Simulation summary

AgInS2 in #33 was studied in r²SCAN+rVV10, where its volume equals 24.3 Å³/atom. Experiment gives AgInS2 (Pna21) a volume of 24.22 Å³/atom (diffraction).